LDA gives Co1 Pt1 (P4/nmm) a total magnetic moment per atom of 0.97 μ_B/atom. As measured, Co1 Pt1 (P4/mmm) has a net moment of 1.2 μB/atom.